Calculated properties

We ran r2SCAN+rVV10 on SnAt2 in R-3m (on the lattice of PbAt2) and found that its hole eff. mass (directional harmonic avg.) is 0.665 m₀.
When monoclinic Cu2SiSe3 in Cc, No. 9 (-2.4% biaxial strain in the (010) plane, other dimensions held) is calculated with N12-SX, the calculated band-gap energy is 1.72 eV.
We ran MACE-MPA-0 (machine-learned potential) on tetragonal Mo2Co4PtGeSi4 in I4mm, No. 107 and found that its bulk modulus is 244 GPa.
We ran PET-OMat-S (machine-learned potential) on monoclinic Pb5Se7 in C2/m, No. 12 and found that its volume per atom is 30.0 A^3/atom.
We ran rVV10 on trigonal VSn3S7Se in P3m1, No. 156 (-3% biaxial strain in the (0001) plane) and found that its volume per atom is 22.0 A^3/atom.
We ran DFT (r2SCAN) on rhombohedral Pb4HgS5 in R-3m, No. 166 and found that its hole eff. mass (directional harmonic avg.) is 0.360 m₀.
When Pb2MnWO6 in C2/m (spins 120° spiral) is calculated with LDA+U, the net spin moment is 0.00 μB/atom.
We ran r2SCAN+rVV10 on monoclinic C2H5N7O4 in P21/c, No. 14 (at 1 GPa) and found that its volume per atom is 8.6 A^3/atom. When C2H5N7O4 (P21/c) at ambient pressure is measured, the volume is 9.37 Å³/atom (153 K, diffraction).
When orthorhombic Ag2S3 in Immm, No. 71 is calculated with hybrid DFT (HSE06), the calculated band-gap energy is 0.00 eV.
We ran BEEF-vdW on W9Nb2 in C2/m and found that its DOS near EF (about ±0.4 eV) is 0.416 states/eV per atom.
We ran PBEsol+U on tetragonal AgTlCoCl4 in I-4, No. 82 (spins up-up-down) and found that its net spin moment is 0.14 μB/atom.
When Zr3NbAl2C2 in P3m1 (+1% biaxial strain in the (0001) plane) is calculated with DFT-PBEsol, the DOS near EF (about ±0.2 eV) is 0.378 states/eV per atom, the strain-induced change in total energy is 2.697 meV per atom and the mean in-plane stress σ∥ (positive = tensile) is 2.633 GPa.